Simulation summary

| compound | symmetry | case | functional | remark | result | lab value |
|---|---|---|---|---|---|---|
| ordered Zr1.5Ti1.5Ga | P-6m2, No. 187 | - | MACE-MPA-0 (machine-learned potential) | - | softest optical mode frequency at q = 0 (negative if unstable) 80.73 cm^-1 | - |
| TaV4Mo | Cmmm | - | HISS | - | atomic volume 14 A^3/atom | - |
| Pb5CdSe3S3 | P4/mmm, No. 123 | - | DFT-PBEsol | - | density ρ 7.824 g/cm^3; mean nearest-neighbour distance 2.876 angstrom; unit-cell edge length a 4.205 angstrom; c-axis length 17.79 angstrom; avg. NN distance at the Cd site (6 neighbors) 2.884 angstrom | - |
| CoAu2CuBi2 | C2/m, No. 12 | - | SOGGA | - | electronic density of states near the Fermi level (within about 0.4 eV) 0.694 states/eV per atom; largest local spin magnetic moment μ_spin 1.122 Bohr magnetons | - |
| ordered Cu5Al0.5In0.5 | P-62m, No. 189 | - | DFT-r2SCAN | - | heat of formation -0.1 eV atom⁻¹ | - |
| Sr2CoPd3Al4 | P-4m2, No. 115 | at the lattice parameters of Sr2CoPd3Ga4 | DFT-r2SCAN | doubtful: it relaxed to a cell whose proportions differ from the given one's by over 8% | net magnetic moment μ 0.1 Bohr magnetons per atom | - |
| alpha-tungsten monoboride | - | uniaxially strained by +1.5% along [100] | DFT-r2SCAN | - | c-axis length 16.83 angstrom; density ρ 15.49 g/cm^3; mean nearest-neighbour distance 2.112 angstrom; shortest center-to-vertex distance in the W coordination polyhedron 2.330 angstrom; longest W–X distance (X = first-shell neighbor) 2.473 angstrom; mean strain normal to the load axis -0.424 % | unstrained WB (α, MoB type, I41/amd): a = 3.115, c = 16.93 Å; unstrained WB (δ, tetragonal, I41/amd): density = 15.74 g/cm³ |
| ordered Sr0.75Ca0.25O | Cmmm, No. 65 | - | DFT-r2SCAN | - | atomic volume 16 A^3/atom | - |
| Pb3STe2 | P3m1, No. 156 | - | DFT-r2SCAN | - | calculated minimum vertical band gap 0.977 eV | - |
| Ge2Bi2S5 | - | 2D sheet, at the lattice parameters of Ge2Bi2Se5 | GW (G₀W₀@r²SCAN) | - | calculated energy band gap 0.8 eV | - |
| Sn5SiGe6 | P3m1, No. 156 | (0001) in-plane biaxial strain of -3% | MS-B86bl | - | calculated energy band gap 0.0 eV | - |
| Cs2MnBr4 (cesium tetrabromomanganate) | I4/mmm, No. 139 | - | DFT-PBEsol | not the ground state | atomic volume 35 A^3/atom | Cs2MnBr4 (Pnma): volume = 38.27 Å³/atom (diffraction) |